DFT-HSE06 run on Li2YBiTe4 (space group P2/m) finished: volume = 29 Å³ per atom
r²SCAN+D3(BJ) run on trigonal TiSn₃S₄Se₄ (space group P3m1) finished: volume = 24 Å³ per atom
rSCAN run on tetragonal Rh₅Ru (space group P4/mmm) finished: volume = 14 Å³ per atom
DFT-HSE06 run on cubic Au (space group Im3̄m) finished: volume = 18 Å³ per atom; vs measured: Au (Fm-3m): volume 16.96 Å³/atom (diffraction)